Computed values

Calculations on 3R-MoS2 [R3m] (+1.2% shear strain between [1-100] and [0001]) with HSE06+D3 (remark: without LO-TO splitting) yield a highest-frequency Γ mode without LO–TO splitting of 495 1/cm. In the lab, unstrained MoS2 (P63/mmc) shows a highest zone-centre phonon of 470 cm⁻¹ (300 K, infrared reflectivity).
Calculations on Sc₄PAsBi₂ [P2/m, no. 10] (+1.8% [010]/[001] shear strain) with PBEsol (remark: without LO-TO splitting) yield a highest-frequency Γ mode without LO–TO splitting of 301 1/cm.
With r²SCAN, we obtain for NbMn₄Mg [F4̄3m, no. 216] (remark: without LO-TO splitting) a highest-frequency Γ mode without LO–TO splitting of 389 1/cm.
Calculations on In₄Sb₃Se [Pmm2, no. 25] with r²SCAN (remark: without LO-TO splitting) yield a highest-frequency Γ mode without LO–TO splitting of 147 1/cm.
With r²SCAN, we obtain for K2Sr2AsP [P-4m2] (on the lattice of K2Ba2AsP) (remark: without LO-TO splitting) a highest-frequency Γ mode without LO–TO splitting of 176 1/cm.
Calculations on cubic Laves phase NbCr₂ (uniaxially strained by -2.4% along [110]) with PET-OMat-S (machine-learned potential) (remark: without LO-TO splitting) yield a highest-frequency Γ mode without LO–TO splitting of 396 1/cm.
With r²SCAN, we obtain for CsTlK2I4 [P2/m] (remark: without LO-TO splitting) a highest-frequency Γ mode without LO–TO splitting of 117 1/cm.
With PBE0, we obtain for CuAgCoBr₄ [I4̄, no. 82] (uniaxially strained by +3% along [110]) (remark: without LO-TO splitting) a highest-frequency Γ mode without LO–TO splitting of 234 1/cm.